Calculated properties

[GGA-PBE] antifluorite Rb2S [Fm-3m, cubic]: volume = 40.0 Å³ per atom [expt.: volume = 37.31 Å³/atom (diffraction)]
[GGA-PBEsol] Ba2TiO4 [I4/mmm, tetragonal], (001) surface plane, 6.7 Å film: theoretical band gap = 1.85 eV